DFT results

formula  space group  system  expt.  method  remark  result
osmium dioxide  P4<sub>2</sub>/mnm  +1.8% shear strain between [110] and [001]  -  r²SCAN-L  -  density of states within about 0.2 eV of the Fermi energy 0.456 states/eV per atom; E<sub>strain</sub> 1.147 meV atom⁻¹; τ 1.872 GPa
LiNbO3-type zinc metastannate  R3c  +4.5% uniaxial strain along [1-100], other dimensions held  unstrained ZnSnO3 (R3c): band gap 3.4 eV  DD-r²SCANH  -  computed min. direct gap 3.598 eV
rhombohedral graphite (carbon)  -  +1% uniaxial strain along [11-20]  unstrained C (R-3m): volume 8.74 Å³/atom (diffraction)  rVV10  -  volume per atom 9.0 Å^3/atom
K<sub>2</sub>AcLaTe<sub>4</sub>  P2/m  -  -  DFT-r2SCAN  without LO-TO splitting  highest phonon wavenumber at q = 0 (without LO–TO splitting) 139 cm-1
YScZn<sub>2</sub>  P4/mmm  -  -  DFT-r2SCAN  -  calculated density 5.363 g/cc; average nearest-neighbour interatomic distance 2.931 Å; length of lattice vector a 3.449 Å; lattice constant c 6.890 Å; avg. NN distance at the Zn site (13 neighbors) 3.135 Å
PtPbBiO6  P312  -  -  DFT-r2SCAN  without LO-TO splitting  highest phonon wavenumber at q = 0 (without LO–TO splitting) 562 cm-1
MgZn<sub>3</sub>Si<sub>4</sub>As<sub>8</sub>  P1  -  -  DFT (LDA)  doubtful: it includes the strain energy of another functional's geometry  formation energy -0.18 eV atom⁻¹
Ta<sub>4</sub>C<sub>2</sub>PS  P-6m2  -  -  optB88-vdW  doubtful: it includes the strain energy of another functional's geometry  formation energy -0.80 eV atom⁻¹
CdZn<sub>5</sub>S<sub>4</sub>Te<sub>2</sub>  P3m1  -  -  r²SCANh  -  computed band gap E<sub>g</sub> 1.21 eV
Ca2ScNbO6  Fm-3m  -  -  HISS  -  computed band gap E<sub>g</sub> 5.08 eV
ZrV<sub>3</sub>C<sub>4</sub>  Pmmm  -  -  DFT-PBEsol  -  bulk modulus 288 GPa
SnSSe  I4<sub>1</sub>md  +1% uniaxial strain along [110]  SnSSe (alloy, P-3m1): band gap 1.59 eV (nanostructure, diffuse reflectance)  DFT-r2SCAN  -  computed band gap E<sub>g</sub> 0.96 eV
InAlPAs  Pmm2  -  -  DFT-HSE06  -  length of lattice vector a 4.081 Å; b 4.094 Å; lattice constant c 11.59 Å; calculated density 4.250 g/cc; average nearest-neighbour interatomic distance 2.482 Å; distance from arsenic to the closest atom in its first coordination shell 2.464 Å
Y<sub>4</sub>SbS<sub>3</sub>  I4/mmm  -  -  DFT-PBEsol  -  single-crystal elastic constant C44 24.68 GPa; Hill-averaged Poisson ratio 0.284; longitudinal sound velocity v<sub>l</sub> (polycrystalline) 5.297 km/s; polycrystalline transverse sound velocity 2.908 km/s; elastic Debye temperature θ<sub>D</sub> 341.3 K
wurtzite indium phosphide  -  -1.6% biaxial strain in the (11-20) plane  unstrained InP (F-43m): volume 25.27 Å³/atom (diffraction)  Vashishta (force field)  -  volume per atom 25.4 Å^3/atom
CsRbK<sub>2</sub>Au<sub>2</sub>Bi<sub>2</sub>  Pm  -  -  DFT-PBEsol  -  polycrystalline transverse sound velocity 0.949 km/s; elastic Debye temperature θ<sub>D</sub> 94.52 K